First-principles data

We ran DFT (r2SCAN) on Cd2Ga2O5 (space group R3m) and found that its volume per atom is 12.5 Å3/atom.
When SrRh3As2 (space group Imma) is calculated with DFT (r2SCAN), the volume per atom is 17.8 Å3/atom.
When monoclinic SiTeS (space group P2_1/c, monoclinic) is calculated with r2SCAN+D4, the volume per atom is 29.6 Å3/atom.
When tetragonal Ti2Al3 (space group P4/m, tetragonal) is calculated with DFT (r2SCAN), the volume per atom is 15.9 Å3/atom.
We ran DFT (r2SCAN) on Ba3NiO4 (space group R-3c) and found that its volume per atom is 18.4 Å3/atom.
We ran HSE06+D3 on orthorhombic ScGaS3 (space group Cmc2_1, orthorhombic) and found that its volume per atom is 20.9 Å3/atom.
When monoclinic W2SbAs3O12 (space group Pm, monoclinic) is calculated with DFT (r2SCAN), the volume per atom is 13.7 Å3/atom.
When orthorhombic MgIrIn2 (space group Cmcm, orthorhombic) is calculated with DFT (r2SCAN), the volume per atom is 20.2 Å3/atom.
In experiments on ZrCo2 (Fd-3m), the volume is 13.89 Å³/atom (diffraction). We ran DFT (r2SCAN) on C15 ZrCo2 and found that its volume per atom is 14.0 Å3/atom.
When cubic Na3Ga3Te2O12 (space group Ia-3d, cubic) is calculated with r2SCANh, the volume per atom is 11.7 Å3/atom.
When Ba2MnO3 (Cc) is measured, the volume is 17.88 Å³/atom (diffraction). When Ba2MnO3 (space group C2/c) is calculated with r2SCAN+U, the volume per atom is 17.8 Å3/atom.
When monoclinic CsAgTe2 (space group C2/m, monoclinic) is calculated with r2SCAN+rVV10, the volume per atom is 36.5 Å3/atom.